First-principles data

wurtzite BP, neutral boron-on-phosphorus antisite defect, 48-atom cell | LDA | calculated widest band gap in the vicinity of the Fermi level 0.650 eV | calculated HOMO-LUMO gap 0.000 eV [measured: undoped BP (phase not stated): band gap 2.1 eV (indirect, approximate)]
MnS2 (space group Fd-3m, no. 227), (001) face, 7.0 Å film | PBEsol | E_surf 0.60 J/m²
2H delafossite GaCuO2, neutral vacant copper site, 32-atom cell | r2SCAN | total spin magnetic moment of the cell 1 μ_B | largest atomic spin magnetic moment 0.157 μ_B
melonite (NiTe2), (10-10) face, 6.7 Å film | PBEsol | vacuum work function 4.95 eV [measured: NiTe2 (P-3m1): work function 4.5 eV (single crystal, (0001) face, 300 K, low-energy cutoff in two-photon photoemission)]
CrI3 (space group P3_112, no. 151) | PBE+D3(BJ) | largest atomic spin magnetic moment 2.920 μ_B [measured: CrI3 (R-3): ordered moment 3 μB (for Cr, 4 K, neutron powder diffraction)]
BiSb3Te6 (space group Cm), neutral Sb vacancy (site 2 of 3), 30-atom cell | PBE+D3(BJ) (remark: doubtful) | total spin magnetic moment of the cell 0.343 μ_B | largest atomic spin magnetic moment 0.025 μ_B
In3GaSb3N (space group Pm) | PET-OMat-S (machine-learned potential) | atomic volume 28.7 Å³/atom
NaLi2Sc3N3Cl3 (space group Cm, no. 8), (010) face, 5.0 Å film | r2SCAN | EA 2.50 eV
Nb3WSi8 (space group Immm), neutral Nb vacancy (site 2 of 2), 36-atom cell, from the pure elements | PET-OMat-S (machine-learned potential) | energy of formation 4.73 eV
LaAgOS (space group P4/nmm, no. 129), (100) face, 8.2 Å film | PBE | EA 2.72 eV
CrRuCuIn (space group P4mm, no. 99), (110) face, 6.8 Å film | PBEsol (remark: not the ground state; doubtful) | E_surf 1.51 J/m²
RhPt (space group P4/mmm), (110) surface, 11.6 Å film | RPBE | vacuum work function 5.18 eV
Ag3CuSn2 (space group Immm, no. 71), (010) face, 8.4 Å film | PET-OMat-S (machine-learned potential) | E_surf 0.65 J/m²
Mg2BeB2O6 (space group Pnn2) | PW91 (remark: doubtful: it includes the strain energy of another functional's geometry) | Mg3B2O6–Be3B2O6 mixing energy (Pnnm endmembers as reference) 70.58 meV atom⁻¹
Ta2NbGe4Si2, thin film exposing the (001) face, about 13 Å thick (on the ordered crystal's own axes), with V for the outermost Ge | LDA (remark: doubtful) | vacuum work function 5.19 eV
HfZrS4 (space group P-3m1, no. 164), neutral vacant zirconium site, 24-atom cell, from the pure elements | SCAN (remark: doubtful: it includes the strain energy of another functional's geometry) | energy of formation 9.76 eV
Fe3Sn (space group Fm-3m, no. 225), (110) face, 4.2 Å film | RPBE | near-Fermi-level density of states (DOS, window half-width ≈ 0.2 eV) 0.909 states/eV per atom | spin polarization P close to the Fermi level -29.40 % | largest atomic spin magnetic moment 2.422 μ_B
LiGaS2 (space group P-3m1, no. 164), (10-10) face, 18.3 Å film | PBEsol | E_vac − E_VBM 6.31 eV
PtGe2, thin film exposing the (010) face, about 12 Å thick, with Ti for the outermost Ge | PBEsol | average nearest-neighbor distance 2.470 Å | thickness t measured between outermost atomic centres 11.10 Å | distance from a substituent to the closest unsubstituted atom of the slab 2.459 Å
TiSi (space group Cmmm), (100) surface, 9.1 Å film | r2SCAN | near-Fermi-level density of states (DOS, window half-width ≈ 0.2 eV) 0.758 states/eV per atom
HfTaN2 (space group P-6m2, no. 187), (11-20) face, 4.5 Å film | r2SCAN | near-Fermi-level density of states (DOS, window half-width ≈ 0.2 eV) 0.643 states/eV per atom
InAlPAs (space group R3m, no. 160), neutral oxygen at an interstitial site, 28-atom cell, from the pure elements | PBE (remark: doubtful) | energy of formation -2.54 eV
molybdomenite (PbSeO3) | PET-OMat-S (machine-learned potential) | atomic volume 16.8 Å³/atom [measured: volume 16.00 Å³/atom (diffraction)]
Cs3KPd2Cl8 (space group Fmmm, no. 69) | PBEsol (remark: doubtful) | hole effective mass (harmonic mean over directions) 4.098 m_e
MgZnGe2O6 (space group R3, no. 146) | PBEsol | unit-cell edge length a 4.976 Å | c lattice constant 13.84 Å
Cd2SeTe (space group P-4m2, no. 115), neutral tellurium-on-selenium antisite defect, 32-atom cell, from the pure elements | PBE | energy of formation 0.32 eV
Bi2Sb2SeTe5 (space group Pm, no. 6), two-dimensional (2D) nanosheet, 1 layer | LDA (remark: doubtful) | E_vac − E_VBM 5.27 eV
orthorhombic SnSe (space group Pnma, no. 62) | rev-vdW-DF2 | unit-cell edge length a 11.68 Å | b 4.208 Å | c lattice constant 4.434 Å | crystallographic density D_x 6.027 g/cm³ | average nearest-neighbor distance 2.778 Å | mean interlayer spacing ⟨d⟩ 5.839 Å [measured: a = 11.53 Å (low-temperature orthorhombic, Pnma setting, powder XRD, on the paper's own axes), density 6.2 g/cm³]
Hf3TiN4 (space group Pm-3m), neutral Hf vacancy, 32-atom cell, from the pure elements | r2SCAN (remark: doubtful) | energy of formation 2.40 eV
Zn2STe (space group R3m), (11-20) surface, 6.1 Å film | PBEsol | average nearest-neighbor distance 2.354 Å | slab thickness between the outermost nuclei 4.695 Å | closest atom–atom distance 2.249 Å
H2MnO2, neutral vacant oxygen site in a sheet, 35-atom cell | PBEsol (remark: not the ground state) | thickness t measured between outermost atomic centres 4.097 Å | average outward breathing displacement of the defect's nearest neighbours -1.206 Å | largest displacement of a host atom 1.206 Å
CoCuSi4 (space group R-3m), neutral Cu vacancy, 24-atom cell, from the pure elements | PBE | energy of formation 0.67 eV